| Crystal | Space group | System | Functional | Remark | Result | measured |
|---|---|---|---|---|---|---|
| Ag1 Ca2 Zn1 | #123 | - | DFT (PBEsol) | - | formation energy -0.24 eV per atom | - |
| Br1 Cl3 Cs2 In1 K1 | #6 | - | PET-OMAD-S (machine-learned potential) | - | highest zone-centre vibration of the computed cell 132.3 cm⁻¹; energy of mixing from Cs2KInBr4 and Cs2KInCl4 in the P2/m structure 3.449 meV/atom | - |
| In1 P1 | - | ε_biax = -2% in the (110) plane | DFT-LDA | - | computed smallest direct gap 0.524 eV | unstrained In1 P1 (cubic (-43m), F-43m): band gap = 1.35 eV |
| Cd1 Hf1 Mg5 O8 | #71 | - | r2SCAN meta-GGA | - | highest zone-centre vibration of the computed cell 672.2 cm⁻¹; energy of mixing from Mg6HfO8 and Cd6HfO8 in the Fm-3m structure 33.10 meV/atom | - |
| Al1 As4 Ga1 Mg1 Sn1 | #82 | - | PET-MAD-S 1.6 (machine-learned potential) | - | formation energy -0.44 eV per atom | - |
| Zr2RuIn | P4/mmm | at 8 GPa | WC | - | computed band gap 0.00 eV | - |
| Mg1 O1 | - | - | r²SCANh | - | computed band gap 6.55 eV | band gap = 8.0 eV (probably optical gap) |
| Au1 Cs3 S1 Se1 | #161 | - | DFT (PBEsol) | - | bulk modulus 16 GPa | - |
| rhombohedral Bi2Se3 | #166 | under uniaxial strain of +1.2% in the [11-20] direction | HSE06+D3(BJ) | - | computed band gap 0.55 eV | unstrained Bi2Se3 (quintuple-layer structure, R-3m): band gap = 0.3 eV (ARPES) |
| BF2 | P21/c | at 4 GPa | r²SCAN+D4 | - | computed band gap 5.51 eV | - |
| Ga2 La1 Mg1 Ni2 | #164 | under 3 GPa pressure | DFT (PBEsol) | without LO-TO splitting | highest zone-center phonon frequency 317 cm⁻¹ | - |
| cooperite (PtS) | - | -1.5% [100] uniaxial strain, lateral dimensions fixed | CHGNet 0.3.0 (machine-learned potential) | without LO-TO splitting | highest zone-center phonon frequency 256 cm⁻¹ | - |
| O8 Sr6 Zr1 | #225 | under uniaxial strain of +1.5% in the [111] direction | r2SCAN meta-GGA | without LO-TO splitting | highest zone-center phonon frequency 569 cm⁻¹ | - |
| Ba1 La2 O3 | #164 | - | MACE-MPA-0 (machine-learned potential) | - | lowest optical phonon at the zone centre (negative if imaginary) 69.00 cm⁻¹ | - |
| Se2 Sn1 Zn1 | #8 | - | r2SCAN meta-GGA | - | hole mass (harmonic mean over directions) 0.610 m_e | - |
| Ag1 K3 O2 Rb2 Te1 | #25 | - | DFT (PBEsol) | - | transverse speed of sound in a polycrystal 1.778 km/s; elastic Debye temperature 188.6 K | - |